{"compound": "ordered Rb₃Au₂Br₀.₅Cl₀.₅", "space_group": "I4/mmm, #139", "method": "BEEF-vdW", "B0 [GPa]": 12}
{"compound": "ordered AlAs₀.₂₅Sb₀.₇₅", "space_group": "I-42m, #121", "system": "on the lattice of Ga4AsSb3", "method": "DFT-PBEsol", "computed band gap Eg [eV]": 0.98}
{"compound": "LiCdInSe₃", "space_group": "Cm, #8", "system": "-1.2% biaxial strain in the (001) plane", "method": "DFT-r2SCAN", "energy relative to the unstrained structure [meV per atom]": 1.338, "average in-plane stress (tensile positive) [GPa]": -0.665}
{"compound": "InAl₄BP₆", "space_group": "P3m1, #156", "method": "SevenNet-0 (machine-learned potential)", "enthalpy of formation [eV/atom]": -0.37}
{"compound": "BaCaSnO₄", "space_group": "Cmcm, #63", "system": "on the lattice of BaSrSnO4", "method": "DFT-r2SCAN", "remark": "without LO-TO splitting", "highest-frequency Γ mode without LO–TO splitting [cm^-1]": 749}
{"compound": "LuYTl₂Te₃S", "space_group": "Pm, #6", "method": "optB88-vdW", "remark": "doubtful: it includes the strain energy of another functional's geometry", "enthalpy of formation [eV/atom]": -1.20}
{"compound": "ZnBiCl", "space_group": "Cmcm, #63", "method": "HSE06+D3(BJ)", "cell volume per atom [Å³ per atom]": 27.2}
{"compound": "HfNbRh₆", "space_group": "P4/mmm, #123", "method": "DFT-PBEsol", "second-order elastic constant C33 [GPa]": 407.3, "second-order elastic constant C44 [GPa]": 187.5, "VRH Poisson's ratio": 0.264, "polycrystalline longitudinal sound velocity [km s⁻¹]": 6.019, "polycrystalline transverse sound velocity [km s⁻¹]": 3.410, "Debye temperature ΘD from the average sound velocity [K]": 463.2}
{"compound": "SrBaNI", "space_group": "P-3m1", "method": "RS-DDH", "computed Eg (direct) [eV]": 2.272}
{"compound": "VMnGa", "space_group": "I4mm, #107", "system": "-1.5% uniaxial strain along [001]", "method": "DFT-HSE06", "computed band gap Eg [eV]": 0.00}
{"compound": "ordered Sr₀.₂₅Ca₀.₇₅S", "space_group": "R-3m, #166", "method": "DFT-PBEsol", "softest optical mode frequency at q = 0 (negative if unstable) [cm^-1]": 87.09, "average high-frequency dielectric constant": 5.130, "polarization-averaged long-wavelength refractive index": 2.265, "extraordinary minus ordinary refractive index": 0.002}
{"compound": "MgScCu₄", "space_group": "F-43m, #216", "system": "+2% uniaxial strain along [111], other dimensions held", "method": "LAK", "D(E) averaged from about 0.2 eV below to about 0.2 eV above EF [states/eV per atom]": 0.486}
{"compound": "10H-SiC", "space_group": "P3m1, #156", "system": "at 4 GPa", "method": "DFT-HSE06", "computed band gap Eg [eV]": 2.93, "expt.": "SiC (α (mainly 6H), P63mc) at ambient pressure: band gap = 2.86 eV (298 K)"}
{"compound": "LaRh₂Zn₃", "space_group": "P6/mmm, #191", "method": "r2SCAN+SOC", "enthalpy of formation [eV/atom]": -0.57}
{"compound": "NaAlS₂", "space_group": "I-42d, #122", "method": "PET-OMAD-S (machine-learned potential)", "remark": "without LO-TO splitting", "highest-frequency Γ mode without LO–TO splitting [cm^-1]": 444}
{"compound": "B₂NAs", "space_group": "P-4m2, #115", "system": "at 5 GPa", "method": "QSGW", "computed band gap Eg [eV]": 0.97}
{"compound": "PbO₂", "space_group": "I4/m, #87", "system": "-3% uniaxial strain along [110]", "method": "DFT-r2SCAN", "cell volume per atom [Å³ per atom]": 17.4, "expt.": "unstrained PbO2 (P42/mnm): volume = 13.88 Å³/atom (diffraction)"}
{"compound": "CuSnBi", "space_group": "P6₃mc, #186", "system": "at 1 GPa", "method": "DFT-PBEsol", "softest optical mode frequency at q = 0 (negative if unstable) [cm^-1]": 38.21}
{"compound": "ordered CuAl₀.₅Ga₀.₅Cl₄", "space_group": "C2, #5", "method": "LDA+U", "remark": "doubtful: it includes the strain energy of another functional's geometry", "E_mix (ref. CuGaCl₄ and CuAlCl₄, both I-4) [meV per atom]": 0.043}
{"compound": "MgRh₃In₂", "space_group": "P-3m1, #164", "method": "DFT-PBEsol", "softest optical mode frequency at q = 0 (negative if unstable) [cm^-1]": 116.3, "ρph(300 K) in the ab plane [micro-ohm cm]": 3.811, "c-axis ρe-ph at 300 K [micro-ohm cm]": 7.362, "total EPC strength λ": 0.056, "mean free path of electrons at 300 K [nm]": 53.51}
{"compound": "ordered Ga₀.₅Al₁.₅NSb", "space_group": "P3m1, #156", "method": "r2SCAN+D3(BJ)", "D(E) averaged from about 0.2 eV below to about 0.2 eV above EF [states/eV per atom]": 0.209}
{"compound": "CsPdI3", "space_group": "C2/m", "method": "DFT-r2SCAN", "softest optical mode frequency at q = 0 (negative if unstable) [cm^-1]": 20.43}
{"compound": "PtNi₅", "space_group": "P-6m2, #187", "system": "+0.75% biaxial strain in the (0001) plane", "method": "DFT (LDA)", "cell volume per atom [Å³ per atom]": 11.3}
{"compound": "Nb₃Co₂Cu", "space_group": "P-3m1, #164", "system": "+2% uniaxial strain along [11-20], other dimensions held", "method": "DFT-HSE06", "D(E) averaged from about 0.2 eV below to about 0.2 eV above EF [states/eV per atom]": 0.611, "energy relative to the unstrained structure [meV per atom]": 5.648, "uniaxial normal stress (compression negative) [GPa]": 6.021}
{"compound": "CsRbCa2As2", "space_group": "P4mm", "method": "DFT-r2SCAN", "density [g/cm³]": 3.421, "average nearest-neighbor distance [Å]": 3.193, "lattice parameter along the a axis [Å]": 5.173, "unit cell dimension c [Å]": 8.133, "As-site bond length averaged over the 4 nearest neighbours [Å]": 2.973}
{"compound": "ordered Mg₀.₇₅Hg₀.₂₅S", "space_group": "P-43m, #215", "method": "DFT (LDA)", "directionally averaged hole effective mass (harmonic mean) [m_e]": 0.521, "polycrystalline shear modulus in the Voigt-Reuss-Hill approximation [GPa]": 16.62, "Hill-averaged Young's modulus [GPa]": 45.81, "second-order elastic constant C11 [GPa]": 75.05, "second-order elastic constant C12 [GPa]": 56.64}
{"compound": "BaIr2Co", "space_group": "R3m", "method": "MACE-MPA-0 (machine-learned potential)", "polycrystalline shear modulus in the Voigt-Reuss-Hill approximation [GPa]": 35.12, "Hill-averaged Young's modulus [GPa]": 93.29, "second-order elastic constant C11 [GPa]": 219.6, "second-order elastic constant C12 [GPa]": 92.53, "second-order elastic constant C13 [GPa]": 26.02, "second-order elastic constant C33 [GPa]": 134.5}
{"compound": "Cd3Zn2Se2Te3", "space_group": "Imm2", "system": "+1% biaxial strain in the (010) plane", "method": "DFT-PBEsol", "cell volume per atom [Å³ per atom]": 29.4}
{"compound": "Ag₄CuGaAs", "space_group": "P4/mmm, #123", "method": "DFT (LDA)", "D(E) averaged from about 0.2 eV below to about 0.2 eV above EF [states/eV per atom]": 0.337}
{"compound": "rhombohedral LaAlO₃", "system": "+2.4% biaxial strain in the (10-10) plane, other dimensions held", "method": "PET-MAD-S 1.6 (machine-learned potential)", "energy relative to the unstrained structure [meV per atom]": 15.92, "average in-plane stress (tensile positive) [GPa]": 9.406}
{"compound": "KGaF₃", "space_group": "P-1, #2", "method": "PET-MAD-S 1.6 (machine-learned potential)", "enthalpy of formation [eV/atom]": -2.81}
{"compound": "Zn₂Cd₄SeTe₅", "space_group": "P3m1, #156", "system": "-3% biaxial strain in the (0001) plane", "method": "DFT-PBEsol", "softest optical mode frequency at q = 0 (negative if unstable) [cm^-1]": 18.96}